Simulation summary

beta-GaSe [P63/mmc] by PBE+D3(BJ) (remark: without LO-TO splitting) -> highest optical phonon frequency at Γ 310 1/cm [measured: highest zone-centre phonon 306.4 cm⁻¹ (hexagonal layered (beta), single crystal, Raman scattering)]
MnSe [P63/mmc], ε_[0001] = +0.5%, uniaxial by r2SCAN -> minimum optical phonon frequency ω_min at the Γ point (imaginary modes negative) 94.15 1/cm
TiNbN2 [P-6m2] by PBEsol -> lattice constant a 2.907 Å, unit-cell edge length c 5.521 Å, calculated density 6.936 g/cc, average nearest-neighbour interatomic distance 2.165 Å
TiMoN [I-4m2] by PET-MAD-S 1.6 (machine-learned potential) -> second-order elastic constant C44 98.38 GPa, ν_VRH 0.293, vL (polycrystal) 7.276 km s⁻¹, polycrystalline transverse sound velocity 3.934 km s⁻¹, Debye temperature (elastic) 571.4 K